DFT results

[GFN1-xTB (tight binding)] InAl2P2As in Imm2 (remark: without LO-TO splitting): top optical phonon = 410 cm-1
[Stillinger-Weber (force field)] trigonal CdHgSSe in P3m1, uniaxially strained by +0.8% along [0001] (remark: without LO-TO splitting): top optical phonon = 343 cm-1
[MACE-MPA-0+D3(BJ) (machine-learned potential)] Zn2GeSnO6 in R3 (remark: without LO-TO splitting): top optical phonon = 622 cm-1
[PET-OMat-S (machine-learned potential)] cubic MoZn3 in Pm-3m (remark: without LO-TO splitting): top optical phonon = 233 cm-1
[r2SCAN+D3(BJ)] trigonal LaAlTe3 in P3m1 (remark: without LO-TO splitting): top optical phonon = 360 cm-1
[r²SCAN] ScCu2GaO4 in P-3m1, +1.5% biaxial strain in the (0001) plane (remark: without LO-TO splitting): top optical phonon = 748 cm-1
[PET-OMAD-S (machine-learned potential)] L12 Ni3Ge in Pm-3m (remark: without LO-TO splitting): top optical phonon = 293 cm-1
[PET-MAD-S 1.6 (machine-learned potential)] orthorhombic zinc silicon nitride in Ima2 (remark: without LO-TO splitting): top optical phonon = 1049 cm-1
[MACE-MPA-0 (machine-learned potential)] hexagonal AgLiO in P63/mmc (remark: without LO-TO splitting): top optical phonon = 611 cm-1
[optB88-vdW] cubic zirconium monophosphide, at 5 GPa (remark: without LO-TO splitting): top optical phonon = 332 cm-1
[r²SCAN] cubic lutetium dihydride, biaxially strained by -1% in the (001) plane (remark: without LO-TO splitting): top optical phonon = 1241 cm-1; vs measured: unstrained LuH2 (Fm-3m): highest zone-centre phonon = 1200 cm⁻¹ (powder, Raman spectroscopy)
[r2SCAN+D3(BJ)-ATM] wurtzite MgS in P63mc (remark: without LO-TO splitting): top optical phonon = 347 cm-1; vs measured: MgS (Fm-3m): highest zone-centre phonon = 240 cm⁻¹ (infrared spectroscopy)
[PBE+D3(BJ)] monoclinic AuScBr4 in C2/m (remark: without LO-TO splitting): top optical phonon = 262 cm-1
[GGA-PBEsol] rhombohedral ordered HgSe0.5Te0.5 in R3m, at 6 GPa (remark: without LO-TO splitting): top optical phonon = 190 cm-1
[GGA-PBEsol] tetragonal hafnium germanate in P-421m (remark: without LO-TO splitting): top optical phonon = 812 cm-1
[SevenNet-0 (machine-learned potential)] trigonal Fe8CoNi3 in P-3m1 (remark: without LO-TO splitting): top optical phonon = 383 cm-1
[GGA-PBEsol] hexagonal ordered Hf0.5Zr0.5 in P-6m2 (remark: without LO-TO splitting): top optical phonon = 128 cm-1
[PET-OMat-S (machine-learned potential)] trigonal Al3N2P in P3m1 (remark: without LO-TO splitting): top optical phonon = 741 cm-1
[r²SCAN] orthorhombic Ga2AlAs3 in Imm2, uniaxially strained by +1.6% along [010] (remark: without LO-TO splitting): top optical phonon = 357 cm-1
[PET-OMat-S (machine-learned potential)] MoS2, sheet, +3% uniaxial strain along a shortest lattice vector, other dimensions held (remark: without LO-TO splitting): top optical phonon = 453 cm-1
[GGA-PBE] Cu3Au-type PtCu3 (remark: without LO-TO splitting): top optical phonon = 222 cm-1
[GGA-PBE] rocksalt indium nitride, with the lattice vectors of ZrN (remark: without LO-TO splitting): top optical phonon = 323 cm-1; vs measured: InN (F-43m): highest zone-centre phonon = 457 cm⁻¹ (film, Raman scattering)
[GGA-PBEsol] cubic Ba3NSb in Pm-3m, with the lattice vectors of Sr3NSb (remark: without LO-TO splitting): top optical phonon = 160 cm-1
[GGA-PBEsol] monoclinic YLuSi2O7 in C2 (remark: without LO-TO splitting): top optical phonon = 1062 cm-1
[GGA-PBE] orthorhombic Sr2ZrTiO6 in Pmm2 (remark: without LO-TO splitting): top optical phonon = 736 cm-1
[MACE-MPA-0 (machine-learned potential)] tetragonal Ba2ZrSnO6 in P4/mmm (remark: without LO-TO splitting): top optical phonon = 662 cm-1
[GGA-PBE] WSeTe, sheet, -1% biaxial strain in its plane (remark: without LO-TO splitting): top optical phonon = 276 cm-1
[rVV10] B1 zirconium nitride (remark: without LO-TO splitting): top optical phonon = 466 cm-1
[PET-OMat-S (machine-learned potential)] monoclinic TaNbAsSb in Pc (remark: without LO-TO splitting): top optical phonon = 283 cm-1
[PET-MAD-S 1.6 (machine-learned potential)] hexagonal Na2AlBC2 in P-6m2, at 2 GPa (remark: without LO-TO splitting): top optical phonon = 1007 cm-1
[GFN1-xTB (tight binding)] SnGe in P63mc (remark: without LO-TO splitting): top optical phonon = 236 cm-1
[GGA-PBEsol] tetragonal Pb3S2Se in I4/mmm (remark: without LO-TO splitting): top optical phonon = 186 cm-1